Computed values

rock salt InN; PET-MAD-S 1.6 (machine-learned potential); bulk modulus 187 GPa; vs experimental value: bulk modulus 170 GPa (rocksalt)
PtSnSSe3 in P3m1; PBE+D3(BJ); volume 21.9 Å³/atom
L11 NiCu in R3̄m, no. 166, biaxially strained by +1% in the (0001) plane; GGA-PBEsol (remark: doubtful); density of states within about 0.2 eV of the Fermi level 0.867 states/eV per atom; spin polarisation near the Fermi level -15.74 %
HgZnSeTe in R3m; LDA (remark: doubtful); shear modulus (Hill average) 19.66 GPa; Young's modulus (Hill average) 52.82 GPa; elastic constant C11 86.92 GPa; elastic constant C12 43.07 GPa; elastic constant C13 37.46 GPa; elastic constant C33 96.57 GPa
Sn₆SSe₃Te₂ in Pm, no. 6; LDA; calculated band gap 0.00 eV
HfTi₂VO₈ in Cmmm, no. 65; SCAN; net magnetic moment 0.08 μB/atom
Co₂NCl in P3m1, no. 156; MACE-MPA-0 (machine-learned potential) (remark: doubtful: it relaxed to a cell whose proportions differ from the given one's by over 8%; without LO-TO splitting); highest zone-center phonon frequency 394 cm-1
RhCo4Ni in P3m1; PET-OMat-S (machine-learned potential); volume 11.6 Å³/atom
Co2Cu3Al in Fd-3m; GGA-PBE; lattice constant a 10.62 Å
HfWMo₂N₄ in C2/m, no. 12, (001) in-plane biaxial strain of +3%, no out-of-plane cell relaxation; SevenNet-l3i5 (machine-learned potential); energy relative to the unstrained cell 29.31 meV/atom; mean in-plane stress, positive in tension 15.04 GPa
Rb₂PtC₂ in P3̄m1, no. 164; GGA-PBE; bulk modulus 36 GPa
Al₂NAs in P3m1, no. 156, using the Al₂NP cell parameters; GGA-PBE; bulk modulus 127 GPa
Ba₂TiZrO₆ in P4/mmm, no. 123; LDA; calculated band gap 2.18 eV; vs experimental value: Ba2TiZrO6 (alloy, Pm-3m): band gap 3.3 eV (diffuse reflectance)
ScInN₂ in R3̄m, no. 166; r²SCAN (remark: without LO-TO splitting); highest zone-center phonon frequency 600 cm-1
elpasolite Rb₂KVF₆, uniaxially strained by -2.4% along [111]; WC; density of states within about 0.2 eV of the Fermi level 0.753 states/eV per atom; spin polarisation near the Fermi level 100 %; largest spin moment on one atom 1.492 μB
WMo₂N₃ in C2/m, no. 12; GGA-PBE; shortest distance from W to its first shell of neighbours 2.169 Å; longest distance from W to its first shell of neighbours 2.188 Å
MgZn₆O₇ in R3m, no. 160; GGA-PBEsol; lattice constant a 3.227 Å; lattice constant c 55.18 Å; density 5.292 g/cm³; mean distance to the nearest neighbour 1.972 Å; shortest distance from Mg to its first shell of neighbours 1.963 Å; longest distance from Mg to its first shell of neighbours 1.976 Å
MnFeB₈ in P2/m, no. 10, shear strain of +2.25% between the [100] and [010] directions; LDA; net magnetic moment 0.04 μB/atom
Ti3VO8 in C2/m, +0.75% biaxial strain in the (100) plane; PW91+U; largest spin moment on one atom 0.974 μB
Co₆PdNi in Pm, no. 6, biaxially strained by -3% in the (001) plane; PET-OMat-S (machine-learned potential); energy relative to the unstrained cell 25.74 meV/atom; mean in-plane stress, positive in tension -12.33 GPa
fluorite-type BaCl₂; r²SCAN+D3(BJ); volume 32.5 Å³/atom; vs experimental value: volume 32.95 Å³/atom (diffraction)
La₂RuAlO₆ in P4/mmm, no. 123; GGA-PBEsol; volume 11.4 Å³/atom
VGe₂ in Pnma, no. 62; LDA; density of states within about 0.4 eV of the Fermi level 0.721 states/eV per atom
W₃C in Pnma, no. 62, biaxially strained by -1.6% in the (010) plane; r²SCAN; longest distance from W to its first shell of neighbours 2.210 Å; strain normal to the (010) plane 1.593 %